DFT results

Compound, Symmetry, System, Functional, Remark, Work function [eV], measured
Au3Zn, Pm-3m, "(111) surface, 9.3 Å film", PBE, doubtful, 5.00, -
ThCo2As2(1 0 0), "P4/nmm, no. 129", 8.3 Å thick, PBEsol, -, 4.06, -
monoclinic CoGe, C2/m, "(100) surface, 11.4 Å film", r²SCAN, -, 4.50, -
Pd6GeSi2, P-62m, "(10-10) surface, 22.7 Å film", optB88-vdW, -, 4.74, -
omega-phase Ti(11-20), -, 11.3 Å thick, PBE, -, 4.42, Ti (P63/mmc): work function = 4.33 eV
LiAg2Cd, -, "(110)-oriented slab, ~9 Å thick, outermost Cd replaced by Pb", rev-vdW-DF2, -, 4.03, -
VMoC(1 0 0), "I-4m2, no. 119", 6.2 Å thick, LDA, -, 4.77, -
AlCu(10-10), "R-3m, no. 166", 6.3 Å thick, PBEsol, -, 4.36, -
CrB-type ScSi(1 0 0), -, 7.9 Å thick, optB88-vdW, -, 4.24, -
VTaC2(11-20), "R-3m, no. 166", 6.2 Å thick, r²SCAN, -, 4.23, -
VWCN(11-20), "R3m, no. 160", 7.6 Å thick, PBEsol, -, 4.38, -
V2NbTa2C5(0 1 0), "Immm, no. 71", 6.6 Å thick, rev-vdW-DF2, -, 4.09, -
α-TiBr3, -, "2D slab, 2L", r²SCAN, -, 5.23, -
Co2HfSi2, I4/mmm, "(100) surface, 5.5 Å film", PBEsol, -, 4.62, -
TaNbAsP, Imm2, "(010) surface, 6.8 Å film", PBE, -, 4.76, -
NbWS3Se, "C2/m, no. 12", "2D slab, 1L", vdW-DF2, doubtful, 5.99, -